At the mBJ level, ZnSiN2 [R-3m] (-1.6% biaxial strain in the (0001) plane) shows a computed minimum direct energy gap of 4.312 eV.

When FeSe2 (Pnnm) is measured, the formation enthalpy is -109 kJ/mol (give or take 0.052, at 298 K). At the GGA-PBEsol level, ferroselite (iron diselenide) shows a formation enthalpy of -0.47 eV/atom.

At the LDA level, Heusler InPd2Sc shows an electronic density of states near the Fermi level (within about 0.2 eV) of 0.487 states/eV per atom and a mean magnitude of the group velocity on the Fermi surface of 6.416 10⁵ m/s.

At the GGA-PBE level, cadmium diarsenide (CdAs2) [I4122] (at 1 GPa) shows an atomic volume of 25.9 Å³ per atom.

According to GGA-PBEsol, TlSe-type thallium indium ditelluride [I4/mcm] (on the lattice of TlInSe2) has an electronic density of states near the Fermi level (within about 0.2 eV) of 0.060 states/eV per atom.

According to PET-OMAD-S (machine-learned potential), TaHfC2 [P4/mmm] has a bulk modulus K of 268 GPa.

According to LDA, AgRbCl2 [P4/mmm] has a computed VBM–CBM gap of 1.13 eV.

According to LDA, B2 ZrRu [Pm-3m] has a bulk modulus K of 215 GPa.

At the GGA-PBEsol level, double perovskite barium indium tantalate shows a formation enthalpy of -2.81 eV/atom.

According to GLLB-SC, indium(I) iodide (InI) [Cmcm] (at 3 GPa) has a hole effective mass (harmonic mean over directions) of 0.128 m0.

According to r²SCAN, B2 ZnAu [Pm-3m] (+1% uniaxial strain along [111]) has a product of resistivity and electron mean free path in the ab plane of 8.190 10⁻¹⁶ Ω m² and a product of resistivity and electron mean free path along the c direction of 8.039 10⁻¹⁶ Ω m².

Measurements on SnS (Pnma) find a volume of 24.54 Å³/atom (diffraction). At the GGA-PBEsol level, SnS [P42/mmc] shows an atomic volume of 25.5 Å³ per atom.